First-principles data

Crystal; Space group; experiment; Method; Remark; Formation energy [eV/atom]
TiTaAl6; Cmmm; -; DFT-PBE; doubtful: it includes the strain energy of another functional's geometry; -0.4
Hg2SeTe; P3m1; -; PBEsol+D3(BJ); doubtful: it includes the strain energy of another functional's geometry; -0.1
Co2NbRu; P4/mmm; -; r²SCAN+rVV10; -; 0.0
InN2Sc; R-3m; -; DFT (LDA); -; -1.2
WMoS6; Amm2; -; vdW-DF-cx; -; -0.5
AuMg2Sn; F-43m; -; DFT-r2SCAN; -; -0.1
MnFe7B4; Cmm2; -; DFT-PBE; doubtful: it includes the strain energy of another functional's geometry; -0.3
MoSnTe4; P2/m; -; rev-vdW-DF2; -; -0.1
Al4AsIn2PSb4; P3m1; -; DFT-PBE; -; -0.2
GaSb3Se2Te4; Cm; -; DFT (LDA); doubtful: the cells may differ in a second way, such as a distortion that only some of them made, so their differences needn't come from the stated change; -0.2
Al3V3N8; P-6; -; DFT (LDA); doubtful: it includes the strain energy of another functional's geometry; -1.4
MoNbS8W2; P3m1; -; DFT-r2SCAN; doubtful: it includes the strain energy of another functional's geometry; -1.0
CsCl-type GaRu; -; formation enthalpy = -70.8 kJ/mol (give or take 0.024, by direct synthesis calorimetry); MACE-MPA-0 (machine-learned potential); -; -0.3
Re2S3Se; P3m1; -; DFT-PBE; doubtful: it includes the strain energy of another functional's geometry; -0.2
Fe5Ti3; Im-3m; -; DFT-r2SCAN; doubtful: it includes the strain energy of another functional's geometry; -0.1
CdMg3O6Zn2; P3m1; -; DFT-PBE; doubtful: it includes the strain energy of another functional's geometry; -1.9
Co3Nb2Ru3; P-4m2; -; DFT (LDA); doubtful: it includes the strain energy of another functional's geometry; -0.2
GdIr4Sc; F-43m; -; DFT-PBEsol; -; -0.7
rock-salt zirconium(III) nitride; -; formation enthalpy = -87 kcal/mol (298 K); SevenNet-0 (machine-learned potential); -; -1.7
Hg6S3Se2Te; Cm; -; DFT-PBEsol; -; -0.2
tetragonal perovskite lead(II) titanate; -; formation enthalpy = -1198.7 kJ/mol, or -2.4847 eV/atom (macedonite, 298.15 K); revPBE; -; -2.2
K3SbSe4 (potassium tetraselenoantimonate); R3c; -; DFT-PBE; -; -0.9
IMgS2Sc; I-4m2; -; DFT-PBEsol; -; -1.4
AlAsPSc; Pmm2; -; revPBE; -; -0.7